First-principles data

crystal; symmetry; system; theory; remark; result; expt.
TiSiC2; P63mc; +3% biaxial strain in the (0001) plane; DFT (PBE); -; "ΔE vs. the undeformed cell 20.36 meV per atom; average in-plane stress (tensile positive) 9.028 GPa"; -
YLa3O6; Pm; (001)-plane biaxial strain: -1.5%; BLYP; doubtful; hole conductivity effective mass (directional harmonic mean) 2.381 m₀; -
Pb2Ni3La; P6/mmm; under 3 GPa; DFT (PBE); -; calculated energy band gap 0.00 eV; -
cubic perovskite GaLaO3; -; under 2 GPa; MACE-MPA-0 (machine-learned potential); -; mean atomic volume 11.8 Å³/atom; GaLaO3 (Pnma) at ambient pressure: volume = 11.78 Å³/atom (diffraction)
SnZnO2; P4mm; -; PBE+D3(BJ); doubtful: the cell is unstable against strain in DFT; "single-crystal elastic constant C11 90.61 GPa; single-crystal elastic constant C12 83.86 GPa; single-crystal elastic constant C13 9.66 GPa; single-crystal elastic constant C33 20.52 GPa; single-crystal elastic constant C44 -5.17 GPa"; -
GaS; P-6m2; -; r²SCAN+rVV10; -; calculated energy band gap 1.80 eV; GaS (β): band gap = 2.5 eV (indirect)
Al4P3As; Pm; (100)-plane biaxial strain: -0.75%; DFT (PBEsol); -; "longest center-to-vertex distance in the Al coordination polyhedron 2.441 Å; strain component in the direction normal to (100) 0.539 %"; -
S; P3121; +2.25% biaxial strain in the (0001) plane, other dimensions held; r²SCAN+D4; -; calculated energy band gap 2.39 eV; unstrained S (native sulfur, Fddd): band gap = 2.6 eV (approximate)
Ir2RuWO8; Cmmm; (010)-plane biaxial strain: +1%; DFT-LDA; -; D(E) averaged from about 0.4 eV below to about 0.4 eV above EF 0.442 states/eV per atom; -
Be2CdGe2; P4/nmm; -; r²SCAN+D3(BJ); doubtful: it includes the strain energy of another functional's geometry; formation energy per atom 0.30 eV atom⁻¹; -
Cs2HfPCl; P-6m2; -; PET-OMat-S (machine-learned potential); -; mean atomic volume 39.9 Å³/atom; -
TiGeSi2O8; Imm2; -; MACE-MPA-0 (machine-learned potential); -; B0 239 GPa; -
Bi2Te2Se; -; atomically thin sheet, biaxially strained in plane by +1%; DFT-LDA; -; calculated energy band gap 0.84 eV; -
In2GaN3; P-3m1; fixed AlIn2N3 cell; PET-OMAD-S (machine-learned potential); -; "single-crystal elastic constant C44 111.6 GPa; Hill-averaged Poisson ratio 0.276; longitudinal wave velocity of the polycrystalline aggregate 6.509 km s⁻¹; polycrystalline shear wave velocity 3.624 km s⁻¹; θD^el 538.2 K"; -
GeSi6C7; R3m; -; DFT (PBEsol); doubtful: it includes the strain energy of another functional's geometry; formation energy per atom -0.17 eV atom⁻¹; -
HfZrPb2O6; P4mm; -; DFT (PBEsol); -; calculated energy band gap 2.15 eV; -
A15 GaMo3; -; +2.25% (001) biaxial strain, out-of-plane dimension fixed; DFT (PBE); -; "D(E) averaged from about 0.2 eV below to about 0.2 eV above EF 0.493 states/eV per atom; ΔE vs. the undeformed cell 24.41 meV per atom; average in-plane stress (tensile positive) 10.92 GPa"; -
AlIn3O6; R3; -; DFT (PBE); -; calculated direct band gap 1.666 eV; -
zinc-blende GaSb; F-43m; -; DFT (PBE); -; "Vickers hardness (empirical model) 4.419 GPa; longitudinal wave velocity of the polycrystalline aggregate 4.002 km s⁻¹; polycrystalline shear wave velocity 2.347 km s⁻¹; θD^el 249.5 K"; Knoop hardness = 450 kgf/mm² (300 K), longitudinal speed of sound = 4.26 km/s (298 K), transverse speed of sound = 2.52 km/s, Debye temperature = 265 K
SnZrS4; -; atomically thin sheet, uniaxial strain of +1.5% in the sheet plane, transverse to the shortest primitive vector; HSE06@PBE; -; CBM depth below vacuum 6.04 eV; -
rutile GeO2; P42/mnm; +1.5% biaxial strain in the (001) plane, other dimensions held; PET-OMat-S (machine-learned potential); -; "ΔE vs. the undeformed cell 4.927 meV per atom; average in-plane stress (tensile positive) 5.080 GPa"; -
SnPbSTe; Pmmn; -; DFT (PBE); -; mean atomic volume 29.9 Å³/atom; -
FeCo; R-3m; under 7.5 GPa; PBE+D2; -; net spin moment 2.03 μ_B/atom; FeCo (CsCl type (B2), Pm-3m) at ambient pressure: saturation moment per atom = 2.35 μB (atomically ordered)
ZrHfAl4C5; R3m; (0001)-plane biaxial strain: +3%; optB88-vdW; -; D(E) averaged from about 0.4 eV below to about 0.4 eV above EF 0.157 states/eV per atom; -